First-principles data

1. As4MoTa2W (Amm2, no. 38), on the lattice of Ta2WMoP4: DFT-LDA density of electronic states g(E) within roughly 0.2 eV on either side of the Fermi level 0.376 states/eV per atom
2. LiO4PZn (I-4, no. 82), +0.5% uniaxial strain along [100]: r²SCAN volume per atom 12 Å³ per atom; vs measured: unstrained LiO4PZn (Cc): volume = 12.02 Å³/atom (diffraction)
3. As3Ga2In2P (P3m1, no. 156), +3.6% uniaxial strain along [0001], other dimensions held: r²SCAN (remark: without LO-TO splitting) highest optical phonon frequency at Γ 309 1/cm
4. Ca4S3Se (P4/mmm, no. 123), at 1 GPa: GGA-PBEsol εs 12
5. Ag2AuPdSc2 (Amm2, no. 38): DFT-LDA density of electronic states g(E) within roughly 0.4 eV on either side of the Fermi level 0.472 states/eV per atom
6. I6MgRbSb (P312, no. 149), at 4 GPa: RS-DDH calculated Eg (direct) 3.252 eV
7. PdCo2Sn4 (R-3m): GGA-PBEsol wavenumber of the lowest-lying optical phonon at the Brillouin zone centre (negative if imaginary) 93.01 1/cm
8. Ge3Si5 (R3m, no. 160): MACE-MPA-0 (machine-learned potential) volume per atom 21 Å³ per atom
9. Pt2Se7TeZr2 (P3m1, no. 156), +0.5% uniaxial strain along [1-100]: HSE06+D3(BJ) volume per atom 22 Å³ per atom
10. SeTeZn2 (P3m1, no. 156): r²SCAN hole effective mass (harmonic mean over directions) 0.277 m₀
11. pyrite-type GeN2: PET-OMAD-S (machine-learned potential) volume per atom 9 Å³ per atom
12. Br3F2NbRb2Se (Fmm2, no. 42): DFT-LDA calculated energy band gap 1.5 eV